{"compound": "Dy3Co4Al4", "space_group": "I-43m", "method": "PBE", "cell volume per atom [Å^3/atom]": 17.6}
{"compound": "Zr₅C₃Si₂", "space_group": "R3̄m, No. 166", "system": "at p = 12 GPa", "method": "r2SCAN", "cell volume per atom [Å^3/atom]": 14.7}
{"compound": "Ba₃Sn₂", "space_group": "P4₃2₁2, No. 96", "system": "uniaxial strain ε = -0.5% along [001]", "method": "PET-MAD-S 1.6 (machine-learned potential)", "energy relative to the unstrained structure [meV atom⁻¹]": 0.148, "uniaxial stress σ (positive in tension) [GPa]": -0.240}
{"compound": "Ti₂TaRu₃", "space_group": "Cmmm, No. 65", "system": "+1.5% shear deformation between [001] and [100]", "method": "PBEsol", "mean nearest-neighbor separation [angstrom]": 2.644, "minimum first-shell distance around Ru [angstrom]": 2.628, "longest Ru–X distance (X = first-shell neighbor) [angstrom]": 2.695}
{"compound": "ordered Mg₀.₁₂₅Zn₀.₈₇₅S", "space_group": "Pm, No. 6", "method": "PBEsol", "average electron effective mass [m0]": 0.18}
{"compound": "YAlN₂", "space_group": "P3m1, No. 156", "method": "LDA", "average electron effective mass [m0]": 0.25}
{"compound": "AgSbF₄", "space_group": "Cmmm, No. 65", "method": "PBEsol", "remark": "doubtful", "m_h* (harmonic average over directions) [m0]": 1.103}
{"compound": "SnO2", "space_group": "P3221", "system": "at 8 GPa", "method": "PBE", "relative volume variation [%]": -27.76}
{"compound": "copper gallium sulfide (CuGaS₂)", "space_group": "P3m1, No. 156", "method": "LDA", "remark": "doubtful: it includes the strain energy of another functional's geometry", "heat of formation [eV/atom]": -0.61}
{"compound": "3R-ScAgO₂", "method": "r2SCAN", "m_h* (harmonic average over directions) [m0]": 0.720}
{"compound": "tungsten disulfide (WS₂)", "space_group": "P6₃/mmc, No. 194", "system": "(0001) in-plane biaxial strain of +1.2%", "method": "GFN1-xTB (tight binding)", "lowest zone-centre optic mode frequency (negative when imaginary) [cm-1]": 22.55}
{"compound": "Zn₆SeSTe₄", "space_group": "P3, No. 143", "method": "TPSS", "average electron effective mass [m0]": 0.13}
{"compound": "LuGaO₃", "space_group": "P3m1, No. 156", "system": "(0001) in-plane biaxial strain of -1.2%", "method": "RPBE+D3", "cell volume per atom [Å^3/atom]": 12.9}
{"compound": "ordered Mg₀.₅Cd₀.₅SnSe₂", "space_group": "Cmmm, No. 65", "method": "PBE", "computed band gap E_g [eV]": 0.00}
{"compound": "Ga3SbAs2", "space_group": "P3m1", "method": "PET-MAD-S 1.6 (machine-learned potential)", "lowest zone-centre optic mode frequency (negative when imaginary) [cm-1]": 50.69}
{"compound": "tin selenide (SnSe)", "system": "isolated sheet, biaxial in-plane strain ε = -0.75%", "method": "PW91", "electron affinity [eV]": 3.62}
{"compound": "Zn₂GaSc₃O₈", "space_group": "R3̄m, No. 166", "method": "MACE-MPA-0 (machine-learned potential)", "heat of formation [eV/atom]": -2.76}
{"compound": "BeZnS₂", "space_group": "P3m1, No. 156", "method": "optB88-vdW", "cell volume per atom [Å^3/atom]": 17.4}
{"compound": "KBiNb₂O₆", "space_group": "Fm3̄m, No. 225", "method": "MACE-MPA-0 (machine-learned potential)", "Hill-averaged shear modulus G_H [GPa]": 63.70, "VRH Young's modulus [GPa]": 168.3, "single-crystal elastic constant C11 [GPa]": 273.0, "single-crystal elastic constant C12 [GPa]": 98.44, "single-crystal elastic constant C44 [GPa]": 51.48, "Poisson's ratio ν_H in the Hill approximation": 0.321}
{"compound": "FeCo₂Pt", "space_group": "P2/m, No. 10", "system": "+1.12% shear deformation between [010] and [100]", "method": "PBEsol", "mean nearest-neighbor separation [angstrom]": 2.551, "minimum first-shell distance around Co [angstrom]": 2.551, "longest Co–X distance (X = first-shell neighbor) [angstrom]": 2.611}
{"compound": "Sc₂V₂IrCu", "space_group": "P4/mmm, No. 123", "method": "SevenNet-l3i5 (machine-learned potential)", "bulk modulus K [GPa]": 113}
{"compound": "MoReS₂Te₂", "system": "isolated sheet", "method": "LDA", "computed band gap E_g [eV]": 0.00}
{"compound": "Co₄Pt₃Pd", "space_group": "Pmmm, No. 47", "system": "at p = 8 GPa", "method": "PBEsol", "density of states N(E) averaged over approximately E_F ± 0.2 eV [states/eV per atom]": 1.086, "spin polarisation in the vicinity of the Fermi level [%]": -61.12, "largest single-site spin moment (m_max) [μ_B]": 1.781}
{"compound": "ordered Ca₀.₅Sr₀.₅SnO₃", "space_group": "P4/mmm, No. 123", "system": "at p = 3 GPa", "method": "PET-OMat-S (machine-learned potential)", "cell volume per atom [Å^3/atom]": 13.4}
{"compound": "Ba2ZrTiO6", "space_group": "Pmm2", "system": "at 3 GPa", "method": "PET-OMAD-S (machine-learned potential)", "cell volume per atom [Å^3/atom]": 13.5}
{"compound": "stannite copper zinc germanium selenide", "system": "at p = 4 GPa", "method": "PBE", "cell volume per atom [Å^3/atom]": 21.4, "experiment": "Cu2ZnGeSe4 (I-42m) at ambient pressure: volume 21.73 Å³/atom (diffraction)"}
{"compound": "GeZr₄O₁₀", "space_group": "I4/mmm, No. 139", "method": "MACE-MPA-0 (machine-learned potential)", "heat of formation [eV/atom]": -2.97}
{"compound": "Ga₂CS", "space_group": "P3m1, No. 156", "system": "(101̄0) in-plane biaxial strain of +3.6%", "method": "PET-MAD-S 1.6 (machine-learned potential)", "remark": "without LO-TO splitting", "highest phonon wavenumber at q = 0 (without LO–TO splitting) [cm-1]": 613}
{"compound": "Hf3SiO8", "space_group": "P2/m", "system": "at 4 GPa", "method": "PBEsol", "cell volume per atom [Å^3/atom]": 11.1}
{"compound": "ordered PbZr₀.₅Ti₀.₅O₃", "space_group": "P4/mmm, No. 123", "method": "PBE", "remark": "doubtful: it includes the strain energy of another functional's geometry", "heat of formation [eV/atom]": -2.35}
{"compound": "VSn₂PtS₈", "system": "isolated sheet", "method": "PBEsol", "total magnetic moment per atom [μB/atom]": 0.08}
{"compound": "PbSn₄Se₅", "space_group": "I4/mmm, No. 139", "system": "(001) in-plane biaxial strain of -1.2%", "method": "r2SCAN", "cell volume per atom [Å^3/atom]": 27.1}